First-principles data

At the PBE level, ordered Na₁.₅Li₀.₅CO₃ (Cm) shows a volume of 12 Å³ per atom.
As measured, Mg0.5Zn0.5O (alloy, P63mc) has a band gap of 4.5 eV (film). According to HSE06@PBE, the (10-10) facet of ordered Mg₀.₅Zn₀.₅O (R-3m) (3.5 Å thick) has a computed smallest direct gap of 3.093 eV.
In experiments on undoped MgF2 (P42/mnm), the band gap is 12.2 eV. According to LDA, a neutral H interstitial in rutile MgF2 (P42/mnm) (24-atom cell) has a computed widest gap near the Fermi level of 3.283 eV and a computed gap between filled and empty levels of 1.524 eV.
At the PBE level, a neutral In-on-Sn antisite (In_Sn) in Nb₆InSn (Pm-3) (32-site supercell) shows a density of states within about 0.4 eV of the Fermi level of 1.218 states/eV per atom.
At the r2SCAN level, the (100) surface of TiVCo2Si2 (Pmn21) (7.2 Å film) shows a density of states within about 0.2 eV of the Fermi level of 0.945 states/eV per atom.
According to PBE, a neutral P-on-As antisite (P_As) in CuAu-ordered GaP₀.₅As₀.₅ (P-4m2) (32-site supercell, all Δμ = 0 relative to the elemental phases) has a formation energy of -0.2 eV.
According to r2SCAN, the neutral Ni vacancy (V_Ni) in Be₄NiSi (F-43m) (24-site supercell) has a density of states within about 0.4 eV of the Fermi level of 0.209 states/eV per atom.
At the SevenNet-l3i5 (machine-learned potential) level, a Ge-for-Si substitution (Ge_Si) (next to 4 Co and 6 Ni) in CoNi₃Si₂ (Pmc2₁) (1 out of 8) shows a substitution energy of 0.8 eV.